DFT results

Task: estimate the r²SCAN result for Ta2PdAl3 (space group P63/mmc).
Answer: atomic volume 15.4 Å³/atom

Task: estimate the r²SCAN result for Li<sub>2</sub>SrZn<sub>2</sub>Si<sub>2</sub> (space group C2/m).
Answer: atomic volume 18.5 Å³/atom

Q: What does HSE06 give for Na<sub>4</sub>MgIn(PO<sub>4</sub>)<sub>3</sub> (space group R3c)?
A: The atomic volume is 12.1 Å³/atom.

Q: What does r²SCAN give for Pb<sub>3</sub>GeO<sub>5</sub> (space group P2<sub>1</sub>)?
A: The atomic volume is 17.2 Å³/atom.
In the lab, Pb3GeO5 (P21) shows a volume of 16.69 Å³/atom (diffraction).